DFT results

| Compound | Symmetry | System | Method | Remark | Result | lab value |
|---|---|---|---|---|---|---|
| monoclinic MgZn5STe3Se2 | Pm | - | r²SCAN | - | hole eff. mass (directional harmonic avg.) 0.294 m₀ | - |
| monoclinic SbSe2 | C2/m | +2% isotropic strain within the (001) plane | HSE06+D3 | - | calculated band gap E_g 1.4 eV | - |
| monoclinic Sc2In2N3F3 | C2 | - | LAK | doubtful: it includes the strain energy of another functional's geometry | E_form -2.1 eV/atom | - |
| triclinic C6H8B2O4 | P-1 | - | rVV10 | - | electron effective mass 1.61 m₀ | - |
| trigonal In3AlGa2P3Sb3 | P31c | - | r²SCAN | - | hole eff. mass (directional harmonic avg.) 0.145 m₀; E_rel (reference: P31m ordering, 67% unlike pairs) -0.021 meV per atom | - |
| monoclinic Pt5PdS12 | C2/m | +0.8% axial strain in the [100] direction | HSE06+D3(BJ) | - | calculated band gap E_g 1.2 eV | - |
| orthorhombic Mn3CdTeO8 | Fdd2 | - | PBE+U | - | E_form -1.6 eV/atom | - |
| Mn2AlZn | P4/mmm | - | HISS | doubtful | G_H 58.60 GPa; VRH-averaged elastic modulus E 140.7 GPa; elastic constant C11 129.7 GPa; elastic constant C12 58.29 GPa; elastic constant C13 51.18 GPa; elastic constant C33 123.5 GPa | - |
| HfSiGe2O8 | C2/m | - | PBEsol | - | E_form -2.4 eV/atom | - |
| orthorhombic Ti2Cr2CN3 | Cmm2 | +1% axial strain in the [001] direction | r²SCAN | - | average DOS within approximately ±0.4 eV of the Fermi level 0.305 states/eV per atom; highest spin magnetic moment among all atomic sites 2.584 μ_B; energy relative to the unstrained structure 1.403 meV per atom; uniaxial normal stress (compression negative) 4.946 GPa | - |
| monoclinic PtV2Te6 | C2/m | - | PBEsol+DMFT | - | largest screened d-shell local moment in the paramagnetic phase 0.918 μ_B; max. d-shell μ_inst 2.094 μ_B; quasiparticle mass renormalisation 1.806 | - |
| 2H-TaS2 | P6_3/mmc | -0.5% isotropic strain within the (0001) plane | mBEEF | - | average DOS within approximately ±0.2 eV of the Fermi level 0.763 states/eV per atom | - |
| cubic Cr3Sn | Pm-3n | - | LAK | - | average DOS within approximately ±0.2 eV of the Fermi level 0.892 states/eV per atom | - |
| orthorhombic Nb2P | Pnma | - | r²SCAN | - | volume per atom 16 Å³/atom | Nb2P (Pmma): volume = 15.89 Å³/atom (diffraction) |
| cubic Rb2HgF6 | Fm-3m | -0.8% axial strain in the [001] direction | r²SCAN | - | volume per atom 18 Å³/atom | - |
| monoclinic NbOBrI2 | C2/m | - | mBEEF | - | calculated smallest direct gap 1.004 eV | - |